First-principles data

Crystal  Space group  System  lab value  Theory  Magnetization M [μ_B/atom]
CoPd  P$\bar{6}$m2, No. 187  +1.5% strain along [0001], no Poisson relaxation  unstrained CoPd (alloy, Fm-3m): saturation moment per atom 1.165 μB (magnetic induction)  GGA-PBE  1.15
MnCoPd3Pt3  P-4m2  on the lattice of MnCoPd3Ni3  -  GGA-PBEsol  0.84
IrO$_8$RuTi$_2$  Cmm2, No. 35  -3% strain along [010], no Poisson relaxation  -  LDA  0.00
CoMnSn$_2$  P2/m, No. 10  -  -  GGA-PBEsol  0.68
Co$_2$K$_2$O$_{13}$Ta$_4$  C2/m, No. 12  -  -  PBE+U  0.29
Pb2FeNbO6  P4/mmm  on the lattice of Ba2FeNbO6  -  r²SCAN  0.48
V2RuFe  P4/mmm  +1.6% biaxial strain in the (100) plane, other dimensions held  -  GGA-PBEsol  0.32
Mn$_2$Na$_3$O$_4$  Fddd, No. 70  -  -  PBE+U  1.00